Calculated properties

G0W0@HSE06 run on triclinic MnAg2CO2F6 [No. 2], start: HSE06 finished: G0W0 quasiparticle band gap with an HSE06 starting point = 6.23 eV, smallest direct QP gap between same-spin bands from one-shot GW on HSE06 = 6.24 eV, energy separation between spin-up and spin-down conduction band minima from one-shot GW on HSE06 = 0.14 eV, splitting between majority- and minority-spin valence band edges in HSE06-based G0W0 = 0.00 eV
r²SCAN+rVV10 run on monoclinic Sn3O2 [No. 4] finished: mass density = 6.10 g/cm³, energy relative to the most stable decomposition products = 36 meV/atom, cohesive energy = 4.35 eV per atom, density of states at the Fermi energy = 0.01 per eV per atom
r²SCAN run on orthorhombic CoMnGe2 [No. 31] finished: atomic volume = 15.5 A^3/atom
HSE run on orthorhombic Hf2N2Te [No. 36] finished: calculated smallest direct band-gap energy Eg,dir = 2.50 eV, mass density = 7.71 g/cm³, energy relative to the most stable decomposition products = 205 meV/atom
r²SCAN+rVV10 run on monoclinic TeS5 [No. 5] finished: modulus of rigidity = 9 GPa, Young's modulus of elasticity = 23 GPa
r²SCAN run on monoclinic TcNb3O10 [No. 12] finished: net magnetization = 0.00 μB/atom
r²SCAN+rVV10 run on trigonal SnCdSb2 [No. 156] finished: atomic volume = 34.6 A^3/atom
r²SCAN run on tetragonal iron(II) orthosilicate [No. 122] finished: modulus of rigidity = 20 GPa, Young's modulus of elasticity = 58 GPa; vs lab value: Fe2SiO4 (Pnma): Young's modulus 141 GPa (296 K, from the bulk modulus and Poisson's ratio measured by Chung); Fe2SiO4 (fayalite (olivine), Pnma): shear modulus 50.7 GPa (single crystal, 298 K, isotropic average from recommended single-crystal moduli)
r²SCAN run on Na2TcPb [R3m] finished: E_form = -0.14 eV per atom
r²SCAN run on trigonal Mo4W3Nb2 [No. 164], (11-20) surface finished: E_surf = 3.11 J/m²
HSE run on monoclinic VSi2O6 [No. 15] finished: calculated bandgap = 2.97 eV
HSE run on rhombohedral Mo3ZnN6 [No. 160] finished: calculated smallest direct band-gap energy Eg,dir = 1.88 eV